{"compound": "Ca3SeC3", "space_group": "P-6m2, hexagonal", "system": "-1% biaxial strain in the (0001) plane", "method": "DD-RSH-CAM", "computed direct band gap [eV]": 3.195}
{"compound": "stannite-type Cu2ZnSiTe4", "system": "+1.5% uniaxial strain along [110]", "method": "PBEsol", "remark": "doubtful: the gap is so narrow that the bands may be crossed or inverted", "computed direct band gap [eV]": 0.185, "measured": "unstrained Cu2ZnSiTe4 (tetragonal, I-42m): band gap = 1.47 eV"}
{"compound": "indium orthovanadate-V", "system": "+3% biaxial strain in the (001) plane, other dimensions held", "method": "AM05", "computed direct band gap [eV]": 1.609}
{"compound": "KYSSe", "space_group": "R3m, rhombohedral", "method": "DD-r2SCANH", "computed direct band gap [eV]": 4.315}
{"compound": "CdZn3S3Te", "space_group": "Cm, monoclinic", "method": "revPBE0", "computed direct band gap [eV]": 1.931}
{"compound": "BiScS3", "space_group": "P21/m, monoclinic", "system": "on the lattice of BiInS3", "method": "r2SCAN0", "computed direct band gap [eV]": 3.114}
{"compound": "Sc4Se3O4", "space_group": "Amm2", "method": "PBEsol0", "remark": "doubtful: the k-mesh, or the interpolation on it, may be too coarse", "computed direct band gap [eV]": 2.180}
{"compound": "Na2CdGeS4", "space_group": "I-4", "method": "PBEsol", "computed direct band gap [eV]": 2.264}
{"compound": "GaBNP", "space_group": "P3m1, trigonal", "system": "at 4 GPa", "method": "r2SCANh", "computed direct band gap [eV]": 1.442}
{"compound": "TiPt2Se5Te", "space_group": "Cm, monoclinic", "system": "on the lattice of ZrPt2Se5Te", "method": "GW (G0W0 from r2SCAN)", "computed direct band gap [eV]": 0.964}
{"compound": "lithium iodide", "space_group": "P-3m1, trigonal", "method": "LDA", "computed direct band gap [eV]": 3.933, "measured": "LiI (rock salt, Fm-3m): band gap = 6.1 eV (mostly low-temperature values)"}
{"compound": "Rb3LuBrCl5", "space_group": "P1, triclinic", "method": "HSE06", "computed direct band gap [eV]": 5.996}
{"compound": "Mg2HgZn2Se5", "space_group": "R3m", "method": "MVS", "computed direct band gap [eV]": 1.919}
{"compound": "Sc2InGaN4", "space_group": "Amm2, orthorhombic", "system": "-3.6% uniaxial strain along [100], other dimensions held", "method": "PBE0", "computed direct band gap [eV]": 3.783}
{"compound": "SrAg2S2", "space_group": "I41/amd, tetragonal", "system": "+2% uniaxial strain along [110], other dimensions held", "method": "HSE06", "computed direct band gap [eV]": 3.073, "strain energy per atom [meV/atom]": 1.437, "uniaxial tensile stress (negative in compression) [GPa]": 0.929}
{"compound": "Al2AsSb", "space_group": "P3m1", "system": "at 1.5 GPa", "method": "SCAN", "computed direct band gap [eV]": 0.740}
{"compound": "KTlH2F4", "space_group": "I422, tetragonal", "method": "PBEsol", "computed direct band gap [eV]": 5.130}
{"compound": "Ga2BAlN3P", "space_group": "Pm, monoclinic", "method": "HSE06", "computed direct band gap [eV]": 1.908, "hole eff. mass (directional harmonic avg.) [mₑ]": 0.427, "Hill shear modulus [GPa]": 115.4, "polycrystalline Young's modulus (Hill) [GPa]": 287.0, "ν (Hill average)": 0.243, "polycrystalline longitudinal sound velocity [km s⁻¹]": 8.646}
{"compound": "Ba2SrTi3O9", "space_group": "P3m1, trigonal", "method": "OFR2", "computed direct band gap [eV]": 2.493}
{"compound": "ordered MgSe0.5Te0.5", "space_group": "R-3m, rhombohedral", "system": "+0.5% uniaxial strain along [1-100]", "method": "SOGGA11", "computed direct band gap [eV]": 1.520}
{"compound": "ZrSiC2", "space_group": "P3m1, trigonal", "system": "-1.2% biaxial strain in the (0001) plane", "method": "HSE06", "computed direct band gap [eV]": 1.248}
{"compound": "KAlO2", "space_group": "P-3m1", "method": "HSE06", "computed direct band gap [eV]": 6.322}
{"compound": "In3Al4P6As", "space_group": "R3m, rhombohedral", "method": "HSE06", "computed direct band gap [eV]": 2.272}
{"compound": "Li3VO4", "space_group": "C2/m", "method": "WC", "computed direct band gap [eV]": 0.893, "measured": "Li3VO4 (Pmn21): optical gap = 3.87 eV (single crystal, UV-visible transmission edge)"}